DFT results

1. ordered PbZr₀.₅Ti₀.₅O₃ (P4/mmm), started as P4/mmm: r2SCAN meta-GGA volume 13.4 Å³/atom
2. Mg₂HgSeTe₂ (I4̄m2): MACE-MPA-0 (machine-learned potential) lowest optical phonon at the zone centre (negative if imaginary) 29.98 cm⁻¹
3. α-trisilicon tetranitride (P31c), -2.25% biaxial strain in the (0001) plane: GFN1-xTB (tight binding) volume 11.1 Å³/atom; vs measured: unstrained Si3N4 (P31c): volume = 10.49 Å³/atom (diffraction)
4. TiTaC (P3m1): PET-OMat-S (machine-learned potential) (remark: without LO-TO splitting) highest zone-center phonon frequency 614 cm-1
5. SnSe, sheet, +2.4% biaxial strain in its plane: HSE06@PBE calculated smallest direct gap 1.504 eV
6. Na3Cr2SbO6 (C2/m): PBE+U net magnetic moment 0.00 μB/atom
7. PbZnI₄ (R3̄m): DFT-LDA volume 34.3 Å³/atom
8. Sr₃HfTi₂O₉ (P4/mmm), at 4 GPa: SevenNet-0 (machine-learned potential) volume 12.7 Å³/atom
9. GeSc₂TeS₃ (Imm2): DFT (PBE) calculated band gap 0.00 eV
10. ordered Sn₀.₅Ge₀.₅F₄ (C2/m), -1% uniaxial strain along [010]: PBE+D3(BJ) longest distance from Sn to its first shell of neighbours 2.085 Å, mean transverse strain 0.057 %
11. Au2AgSn3 (R-3c): SevenNet-0 (machine-learned potential) elastic constant C44 13.17 GPa
12. potassium chromium disulfide (R3̄m), -3.6% biaxial strain in the (0001) plane, other dimensions held: r2SCAN meta-GGA largest spin moment on one atom 3.031 μB, energy relative to the unstrained cell 28.56 meV/atom, mean in-plane stress, positive in tension -6.613 GPa; vs measured: unstrained KCrS2 (R-3m): ordered moment = 3.04 μB (powder, for Cr, neutron diffraction)
13. LaMn₂Rh (Ama2): DFT (PBE) lattice constant a 17.85 Å, lattice constant b 9.554 Å, lattice constant c 5.200 Å
14. PbSrF₄ (R3̄m): DFT (PBEsol) (remark: doubtful) volume 16.5 Å³/atom
15. rock-salt TlCl (Fm-3m): DFT (PBE) mean electronic relative permittivity 4.052, long-wavelength refractive index (mean over directions) 2.013, birefringence (extraordinary less ordinary index) 0.000; vs measured: TlCl (CsCl type, Pm-3m): electronic permittivity = 5.1 (infrared reflectivity oscillator fit); TlCl (Pm-3m): refractive index = 2.193 (single crystal)
16. NiAs-type TiSb (P63/mmc), on the lattice of PtSb: DFT (PBEsol) calculated band gap 0.00 eV